First-principles data

1. CrGa$_5$Ti$_6$ (001) surface (Immm), slab thickness = 6.0 Å: GGA-PBEsol E$_{surf}$ 1.7 J m⁻²
2. AlGaInSb$_3$ (Amm2): r2SCAN meta-GGA cell length a 16.92 Å, lattice parameter b 5.854 Å, c 6.102 Å
3. Ge$_3$O$_8$Sn (C2), point defect Al$_{\mathrm{Ge}}$ (site 2 of 2), 1 in every 6 substituted: r²SCAN+D3(BJ)-ATM calculated largest E$_g$ near the Fermi energy 3.221 eV, calculated occupied-unoccupied gap 0.381 eV
4. BaGaPd, slab model of the (110) surface, thickness ≈ 10 Å, indices referred to the ordered cell: HISS density of electronic states g(E) within roughly 0.2 eV on either side of the Fermi level 0.524 states/eV per atom
5. Ga$_2$Rh$_2$Sr (I4/mmm): GGA-PBEsol formation energy from the elements -0.7 eV per atom
6. AsFrZn (11$\bar{2}$0) surface (P$\bar{6}$m2), slab thickness = 10.6 Å: GGA-PBEsol electron affinity (EA) 2.6 eV
7. Pt$_3$Sn$_2$ (Cmcm), point defect Cd$_{\mathrm{Sn}}$ (7-fold site), 1 in every 12 substituted: GGA-PBEsol energy of substitution 1.2 eV
8. MgIn2Bi (P4/mmm), Cd substituting for In, 1 in 16: HSE06 hybrid DFT energy of substitution 0.1 eV
9. CdK$_2$O$_2$ (010) surface (Pbcn), slab thickness = 9.2 Å: HSE06 hybrid DFT valence band maximum below the vacuum level 4.0 eV
10. Ba$_2$SeTe (11$\bar{2}$0) surface (R$\bar{3}$m), slab thickness = 4.8 Å: HSE06 hybrid DFT E$_{surf}$ 0.5 J m⁻²
11. Sc2BiSbO8 (Cmmm): GGA-PBEsol volume per atom 12 A^3/atom
12. BaPtN (P42/mmc), neutral Pt vacancy, 24-atom cell: HSE06 hybrid DFT density of electronic states g(E) within roughly 0.4 eV on either side of the Fermi level 0.281 states/eV per atom
13. W2Mo2Co (Cm), (010) surface, 6.3 Å film: r2SCAN meta-GGA average nearest-neighbor distance 2.526 Å, slab thickness between the outermost nuclei 4.453 Å, shortest interatomic distance 2.506 Å
14. AlGa (R$\bar{3}$m), point defect H$_{\mathrm{i}}^{×}$, Al-rich limit, 32-atom supercell under -1.5% (0001) biaxial strain ({111} of the parent cubic lattice): GGA-PBEsol (remark: doubtful) formation energy 0.7 eV
15. O$_{12}$SrW$_4$ (Im$\bar{3}$m), point defect H$_{\mathrm{i}}^{×}$, cell size N$_{atoms}$ = 34: HSE06 hybrid DFT (remark: doubtful: the cell's symmetry or starting geometry may have kept it from a lower structure) density of electronic states g(E) within roughly 0.4 eV on either side of the Fermi level 0.191 states/eV per atom
16. Mg6PtAg2 (P-3m1), (10-11) surface, 11.0 Å film: WC workfunction 2.8 eV
17. Hf$_2$Mg$_2$Pt$_3$ (R3m), point defect Hf$_{\mathrm{Mg}}^{×}$ (13-fold site), supercell size: 28 atoms, reference: pure elements: r2SCAN meta-GGA formation energy 0.8 eV
18. PdTi$_2$, slab model of the (101) surface, approximately 12 Å thick, with Hf on the outermost Ti sites: HSE06 hybrid DFT workfunction 3.2 eV
19. F$_8$Li$_2$LuY (I$\bar{4}$): GGA-PBEsol conduction-band effective mass 0.58 m0
20. Al$_3$InN$_2$P$_2$ (P3m1): GGA-PBEsol (remark: without LO-TO splitting) highest phonon wavenumber at q = 0 (without LO–TO splitting) 682 1/cm
21. δ-Al$_3$Pd$_2$ (P$\bar{3}$m1), point defect Pb$_{\mathrm{Pd}}$, doped with 3.57% lead: GGA-PBEsol density of electronic states g(E) within roughly 0.4 eV on either side of the Fermi level 0.222 states/eV per atom
22. IrO$_3$Sr$_2$, slab model of the (100) surface, about 7 Å thick, orientation given in the ordered crystal's axes, with cobalt in place of the outermost iridium: HSE06 hybrid DFT magnetization M 0.3 Bohr magnetons per atom
23. orthorhombic As$_2$Si, point defect Al$_{\mathrm{Si}}$ (site 1 of 2), 1 in every 16 substituted: rVV10 calculated largest E$_g$ near the Fermi energy 0.579 eV, calculated occupied-unoccupied gap 0.000 eV
24. MgSc$_2$Zn (P4mm), point defect Al$_{\mathrm{Zn}}$, 1 in every 8 substituted: HISS density of electronic states g(E) within roughly 0.4 eV on either side of the Fermi level 0.553 states/eV per atom
25. RhSc$_3$ (110) surface (Pnma), slab thickness = 7.8 Å: r2SCAN meta-GGA density of electronic states g(E) within roughly 0.2 eV on either side of the Fermi level 1.285 states/eV per atom
26. NbTa$_4$W$_5$ (P4/mmm): SG4 density of electronic states g(E) within roughly 0.2 eV on either side of the Fermi level 0.707 states/eV per atom
27. beta-H$_3$RbSi: r2SCAN meta-GGA volume per atom 18 A^3/atom
28. purple plague (AuAl2) (Fm-3m), Na substituting for Al, 6.25% Na: r²SCAN+SOC density of electronic states g(E) within roughly 0.4 eV on either side of the Fermi level 0.309 states/eV per atom
29. Ga$_2$Mn$_2$Si, slab model of the (0001) surface, about 10 Å thick, orientation given in the ordered crystal's axes, with aluminum in place of the outermost gallium: GGA-PBEsol workfunction 4.1 eV
30. Mo$_4$Ta$_5$ (P$\bar{3}$m1), point defect W$_{\mathrm{Mo}}$ (next to 8 Ta), 1 in every 16 substituted: r2SCAN meta-GGA density of electronic states g(E) within roughly 0.4 eV on either side of the Fermi level 0.788 states/eV per atom
31. F$_6$Li$_2$Nb (C2/m): PET-MAD-S 1.6 (machine-learned potential) volume per atom 11 A^3/atom; vs measured: F6Li2Nb (P-31m): volume = 10.95 Å³/atom (diffraction)
32. BRu (010) surface (Immm), slab thickness = 12.3 Å: DFT-LDA (remark: doubtful: it includes the strain energy of another functional's geometry) E$_{surf}$ 3.5 J m⁻²